First-principles data

Zr4CN [Cmmm] was studied in HSE06 hybrid DFT, where its lowest optical phonon at the zone centre (negative if imaginary) equals 76.36 cm⁻¹.
Within PET-OMAD-S (machine-learned potential), ScNiSn [F-43m] is found to have a longitudinal speed of sound in a polycrystal of 4.721 km/s, a transverse speed of sound in a polycrystal of 2.337 km/s and an elastic Debye temperature of 293.9 K.
CuAu-I-type PtMn (+0.75% (110) biaxial strain) was studied in WC, where its density of states within about 0.4 eV of the Fermi level equals 0.497 states/eV per atom and its largest spin moment on one atom equals 3.644 μB. In the lab, unstrained PtMn (P4/mmm) shows an ordered moment of 4.3 μB (powder, for Mn, 295 K, neutron diffraction).
Within MACE-MPA-0 (machine-learned potential), ScHfRuCo [F-43m] is found to have a shear modulus (Hill average) of 76.07 GPa, a Young's modulus (Hill average) of 196.1 GPa, an elastic constant C11 of 276.7 GPa, an elastic constant C12 of 94.29 GPa, an elastic constant C44 of 67.37 GPa and a Poisson's ratio (Hill average) of 0.289.
Ba2Ca2P2O [I4/mmm] was studied in WC, where its hole mass (harmonic mean over directions) equals 0.243 m_e.
Within r2SCAN meta-GGA, CrZnSn2O6 [R3] is found to have an energy of formation of -1.7 eV per atom.
Within SevenNet-0 (machine-learned potential), HfPdAgAl [F-43m] (P = 10 GPa) is found to have a lowest optical phonon at the zone centre (negative if imaginary) of 109.2 cm⁻¹.
Within HSE06 hybrid DFT, La4N3 [Pm-3m] (constrained to the Y4N3 lattice) is found to have a density of states within about 0.2 eV of the Fermi level of 0.289 states/eV per atom.
Within PBEsol+DMFT, NbAuAl [P63/mmc] is found to have a largest lasting moment of a d shell in the paramagnet of 0.239 μB, a largest instantaneous moment of a d shell of 1.794 μB and a mass enhancement of the quasiparticles of 1.189.
ZrSn2S5Se [P3m1] (+1.6% biaxial strain in the (0001) plane) was studied in GLLB-SC, where its calculated smallest direct gap equals 2.271 eV.
BaAlInO4 [P63] was studied in PBEsol+D3(BJ), where its mean electron mass equals 0.40 electron masses.
In2AlSb3 [P3m1] was studied in r2SCAN meta-GGA (remark: without LO-TO splitting), where its top optical phonon equals 317 cm⁻¹.
Within HISS, Zr6ScGa2N3 [C2/m] is found to have a volume of 17 Å³ per atom.
Within r2SCAN meta-GGA, NaLiSe [F-43m] is found to have a hole mass (harmonic mean over directions) of 0.782 m_e.
Within HSE06 hybrid DFT, TiSi2C3 [P3m1] (-0.5% (10-10) biaxial strain) is found to have a calculated smallest direct gap of 2.075 eV.
La3Y3InGa2Ge3 [C2] (+3% biaxial strain in (001), no Poisson relaxation) was studied in DFT (PBEsol), where its density of states within about 0.4 eV of the Fermi level equals 0.777 states/eV per atom, its energy relative to the unstrained cell equals 22.52 meV/atom and its mean in-plane stress, positive in tension equals 4.373 GPa.
Within N12, Ca2AlVO6 [Fm-3m] is found to have a lowest optical phonon at the zone centre (negative if imaginary) of -166.0 cm⁻¹ and a birefringence (extraordinary less ordinary index) of 0.000.
InGaAl4N3P3 [Cm] (+3% strain along [100], no Poisson relaxation) was studied in SevenNet-l3i5 (machine-learned potential) (remark: without LO-TO splitting), where its top optical phonon equals 616 cm⁻¹.
Within HSE06 hybrid DFT, K2SrSnS4 [I-42m] (-4.5% (001) biaxial strain) is found to have a calculated band gap of 3.4 eV.
Within PET-MAD-S 1.6 (machine-learned potential), NaRa2O6Cl [Fm-3m] is found to have a volume of 13 Å³ per atom.
Within HSE06 hybrid DFT, Au5Ni [P4/mmm] is found to have a density of states within about 0.2 eV of the Fermi level of 0.276 states/eV per atom.
MgSn2S2Se [I4/mmm] was studied in WC (remark: doubtful: it includes the strain energy of another functional's geometry), where its energy of formation equals -0.7 eV per atom.
InGa3NAs3 [Pm] was studied in DFT (PBEsol), where its energy of formation equals -0.2 eV per atom.
Sc2SeS2 [Fdd2] was studied in HSE06 hybrid DFT, where its calculated band gap equals 1.6 eV.